PET-OMat-S+D3(BJ) (machine-learned potential) run on monoclinic BiSb₃S₃Te₃ (space group No. 8) finished: polycrystalline shear modulus in the Voigt-Reuss-Hill approximation = 17.51 GPa, Young's modulus (Voigt–Reuss–Hill average) = 44.83 GPa, ν_VRH = 0.280
DFT (LDA) run on Sb2Se3 (space group Pnma), sheet, 1 layer finished: E_vac − E_CBM = 4.7 eV [experimental value: Sb2Se3 (Pnma): electron affinity = 4.15 eV]
rev-vdW-DF2 run on trigonal TiMoSeTe₃ (space group No. 156), Cl dopant on a Te site (ClTe) (site 1 of 3), Cl doping level: 8.33% finished: cell length a = 3.543 angstrom, mean dopant-site bond length (CN = 3) = 2.497 angstrom
DFT-PBEsol run on InAl4 (space group I4/mmm), (110) surface, 6.3 Å film finished: E_vac − E_F = 4.3 eV
DFT-PBEsol run on cubic IrSi (space group No. 198), (0 0 1) facet, 7.1 Å slab finished: E_surf = 1.6 J/m^2
HSE06@PBE run on orthorhombic Ta₂O₅ (space group No. 59), (0 1 0) facet, 6.6 Å slab finished: E_vac − E_CBM = 3.1 eV [experimental value: Ta2O5 (phase not stated): electron affinity = 3.3 eV]
PET-OMAD-S+D3(BJ) (machine-learned potential) run on Ge4S7Se (space group P3m1) finished: bulk modulus = 49 GPa
PBE+D3 run on HgGeBrCl₅, ultrathin sheet (remark: doubtful) finished: E_vac − E_CBM = 4.9 eV
DFT-PBE run on orthorhombic NbWMo (space group No. 42), (1 0 0) facet, 8.0 Å slab finished: electronic density of states near the Fermi level (within about 0.2 eV) = 1.026 states/eV per atom
DFT-PBEsol run on L10 CuPd (space group No. 123) finished: cell volume per atom = 13 Å³ per atom [experimental value: CuPd (Pm-3m): volume = 13.34 Å³/atom (diffraction)]
PET-MAD-S 1.6 (machine-learned potential) run on CO2 (space group P3221) finished: cell volume per atom = 7 Å³ per atom [experimental value: CO2 (Pa-3): volume = 14.82 Å³/atom (150 K, diffraction)]
DFT-r2SCAN run on tetragonal CsO₂ (space group No. 139), biaxially strained by -2% in the (001) plane finished: electronic density of states near the Fermi level (within about 0.4 eV) = 1.465 states/eV per atom